Computed values

Experimentally, LaBO3 (Pnma) has a volume of 12.39 Å³/atom (296 K, diffraction).
Task: estimate the r2SCAN+rVV10 result for aragonite-type lanthanum orthoborate.
Answer: volume 12.2 Å³ per atom

Q: What does r2SCAN meta-GGA give for Nb3Te4S2 (space group C2/m)?
A: The volume is 26.0 Å³ per atom.

Task: estimate the HSE06 hybrid DFT result for CdMg3O4 (space group Cm).
Answer: volume 12.9 Å³ per atom

Task: estimate the BEEF-vdW result for GaNdSrO4 (space group I4mm).
Answer: volume 13.5 Å³ per atom

In the lab, InAu2Sc (Fm-3m) shows a volume of 18.73 Å³/atom (diffraction).
Q: What does r2SCAN meta-GGA give for InAu2Sc (space group Fm-3m)?
A: The volume is 19.1 Å³ per atom.

Q: What does r2SCAN meta-GGA give for NiCuF6 (space group R-3)?
A: The volume is 10.8 Å³ per atom.

Task: estimate the r2SCAN meta-GGA result for Zn5Ca2Ge (space group Cmcm).
Answer: volume 19.2 Å³ per atom

Task: estimate the r2SCAN meta-GGA result for Al3AgAs2Te2 (space group P-4m2).
Answer: volume 26.6 Å³ per atom

Q: What does r2SCAN meta-GGA give for Pd4Mg8Ca (space group I4/mmm)?
A: The volume is 19.2 Å³ per atom.

In the lab, CdSr2As2 (Cmc21) shows a volume of 28.52 Å³/atom (150 K, diffraction).
Task: estimate the r2SCAN meta-GGA result for CdSr2As2 (space group Cmc2_1).
Answer: volume 29.0 Å³ per atom

Q: What does PBE0 give for Sc2MoO6 (space group P321)?
A: The volume is 11.6 Å³ per atom.

Task: estimate the r2SCAN meta-GGA result for Hf4CN3 (space group R-3m).
Answer: volume 11.8 Å³ per atom